{"formula": "rhombohedral Pd6Se", "sg": "R-3m, #166", "xc": "PET-OMat-S (machine-learned potential)", "mean atomic volume [Å³ per atom]": 15.7}
{"formula": "trigonal UBi2O6", "sg": "P-3m1, #164", "case": "+1% (0001) biaxial strain", "xc": "PET-MAD-S 1.6+D3(BJ) (machine-learned potential)", "mean atomic volume [Å³ per atom]": 13.9}
{"formula": "Sr2Ir", "sg": "C2/m", "xc": "PET-OMAD-S (machine-learned potential)", "mean atomic volume [Å³ per atom]": 30.4}
{"formula": "A15 Nb3Au", "case": "+1.5% axial strain in the [001] direction", "xc": "PET-OMat-S (machine-learned potential)", "mean atomic volume [Å³ per atom]": 18.1, "experimental value": "unstrained Nb3Au (Pm-3n): volume = 17.56 Å³/atom (diffraction)"}
{"formula": "rhombohedral Hf3Zr3PtCu", "sg": "R3, #146", "xc": "r2SCAN meta-GGA", "mean atomic volume [Å³ per atom]": 19.8}
{"formula": "cubic IrRu7", "sg": "Fm-3m, #225", "xc": "r2SCAN meta-GGA", "mean atomic volume [Å³ per atom]": 13.7}
{"formula": "monoclinic ruthenium tetroxide", "sg": "C2/c, #15", "case": "-1% (100) biaxial strain", "xc": "rev-vdW-DF2", "mean atomic volume [Å³ per atom]": 15.1}
{"formula": "hexagonal Hf3Ti3CoSeS", "sg": "P-6, #174", "case": "-1.6% (0001) biaxial strain", "xc": "r²SCAN+SOC", "mean atomic volume [Å³ per atom]": 16.0}
{"formula": "tetragonal Cd2SeTe", "sg": "P-4m2, #115", "xc": "PBEsol+D3(BJ)", "mean atomic volume [Å³ per atom]": 29.8}
{"formula": "orthorhombic Mo2Ag3Co3", "sg": "Amm2, #38", "case": "-1.5% axial strain in the [010] direction", "xc": "PET-OMat-S (machine-learned potential)", "mean atomic volume [Å³ per atom]": 14.8}
{"formula": "orthorhombic Y4GeBiSe2", "sg": "Imma, #74", "case": "Imma atomic arrangement with 46% mixed pairs", "xc": "PET-OMAD-S (machine-learned potential)", "mean atomic volume [Å³ per atom]": 25.3}
{"formula": "Au3Si", "sg": "Pm-3m", "xc": "SCAN", "mean atomic volume [Å³ per atom]": 16.5}
{"formula": "CaAuIn", "sg": "Pnma", "case": "at 3 GPa", "xc": "r2SCAN meta-GGA", "mean atomic volume [Å³ per atom]": 23.0, "experimental value": "CaAuIn (Pnma) at ambient pressure: volume = 23.72 Å³/atom (diffraction)"}
{"formula": "cubic BaVO3", "case": "+1.5% axial strain in the [111] direction", "xc": "DFT (PBEsol)", "mean atomic volume [Å³ per atom]": 12.0}
{"formula": "tetragonal YZr2Co2", "sg": "I4/mmm, #139", "xc": "DFT (PBEsol)", "mean atomic volume [Å³ per atom]": 18.9}
{"formula": "Sr2IrO4", "sg": "P2/m", "xc": "DFT (PBEsol)", "mean atomic volume [Å³ per atom]": 16.5, "experimental value": "Sr2IrO4 (I41/acd): volume = 13.89 Å³/atom (diffraction)"}